crystal & symmetry & case & theory & remark & volume per atom [Å3/atom] & measured \\
\hline
barium lanthanum hafnium oxide (BaLa$_{2}$HfO$_{6}$) & R3, No. 146 & - & SevenNet-0 (machine-learned potential) & - & 17.3 & - \\
In5GaAs2Sb4 & C2 & - & GGA-PBEsol & - & 31.3 & - \\
MoZr$_{2}$CN & C2, No. 5 & - & r²SCAN+SOC & - & 13.6 & - \\
Hf3S3Se2Te & P3m1 & - & r²SCAN+rVV10 & - & 24.6 & - \\
Ta-W compound TaW$_{2}$ & Cmme, No. 67 & - & LAK & - & 17.0 & - \\
Rh-Ag-Cu compound RhAgCu$_{2}$ & Pmm2, No. 25 & - & mBEEF & - & 13.5 & - \\
InLaAg2 & Fm-3m & - & PET-OMAD-S (machine-learned potential) & - & 22.8 & volume = 22.90 Å³/atom (diffraction) \\
LuScN2 & C2/m & - & SevenNet-0 (machine-learned potential) & - & 12.5 & - \\
scheelite-type yttrium orthovanadate & - & - & PET-OMat-S (machine-learned potential) & - & 12.2 & YVO4 (I41/amd): volume = 13.28 Å³/atom (diffraction) \\
rocksaline MoMgN$_{2}$ & - & P = 6 GPa & GGA-PBEsol & - & 9.4 & MoMgN2 (P63/mmc) at ambient pressure: volume = 9.68 Å³/atom (298 K, diffraction) \\
chalcopyrite zinc tin phosphide & - & -0.8% axial strain in the [001] direction & HSE & - & 22.7 & - \\
Hf2RuN3 & Immm & - & DFT-LDA & - & 10.6 & - \\
AlInBeTe$_{2}$Se$_{2}$ & C2, No. 5 & - & MACE-MPA-0 (machine-learned potential) & - & 28.2 & - \\
Ni5GeGa & P4/mmm & - & PET-OMat-S (machine-learned potential) & - & 12.4 & - \\
Rh-Ir compound RhIr$_{3}$ & Cmmm, No. 65 & - & HSEsol+SOC & - & 13.6 & - \\
MoTa$_{3}$Ge$_{2}$C$_{2}$ & P3m1, No. 156 & - & GGA-PBEsol & - & 13.7 & - \\
MgZn3SeSTe2 & Pm & - & DFT-LDA & - & 24.7 & - \\
yttrium silver silicide (YAgSi) & P$\bar{6}$m2, No. 187 & - & SevenNet-l3i5 (machine-learned potential) & - & 20.7 & - \\
Sn$_{3}$Si$_{2}$Ge & Imm2, No. 44 & (001) in-plane biaxial strain of -1.5% & HSE & - & 27.0 & - \\
Zn-Y compound Zn$_{3}$Y & Pm$\bar{3}$m, No. 221 & - & TM & - & 18.1 & Zn3Y (Pnma): volume = 18.62 Å³/atom (diffraction) \\
iron aluminum silicide (Fe$_{2}$AlSi) & P4/mmm, No. 123 & (100) in-plane biaxial strain of -2.4% & r²SCAN & - & 10.5 & - \\
GaAl$_{3}$C$_{2}$O$_{2}$ & Fmm2, No. 42 & - & AM05 & - & 11.4 & - \\
In$_{2}$STe$_{2}$ & Imm2, No. 44 & - & WC & - & 32.4 & - \\
MoNbSi$_{2}$C$_{4}$ & P3m1, No. 156 & P = 4 GPa & r²SCAN+SOC & - & 11.8 & - \\
sodium silver selenide (NaAgSe) & Cmme, No. 67 & - & r²SCAN & doubtful: it relaxed to a cell whose proportions differ from the given one's by over 8% & 27.1 & - \\
Pt$_{2}$SiGe$_{3}$ & P3m1, No. 156 & - & r²SCAN & - & 21.4 & - \\
Hf-Pt-Zn-Hg compound Hf$_{4}$Pt$_{4}$Zn$_{3}$Hg & P$\bar{1}$, No. 2 & - & MACE-MPA-0 (machine-learned potential) & - & 17.7 & - \\
rutile stannic oxide & P4$_{2}$/mnm, No. 136 & (110) in-plane biaxial strain of +3.6% & GGA-PBEsol & - & 12.9 & unstrained SnO2 (P42/mnm): volume = 11.92 Å³/atom (diffraction) \\
Cu-Pt compound CuPt & P4/nmm, No. 129 & - & EAM (force field) & - & 13.0 & - \\
Zn$_{3}$Cd$_{3}$SeTe$_{5}$ & P3m1, No. 156 & - & PET-MAD-S 1.6+D3(BJ) (machine-learned potential) & - & 30.2 & - \\
Pb5SeTe4 & R-3m & - & r²SCAN+SOC & - & 33.6 & - \\
GaAl2P2Sb & I-4m2 & +2% biaxial strain in the (001) plane & r²SCAN & - & 23.6 & - \\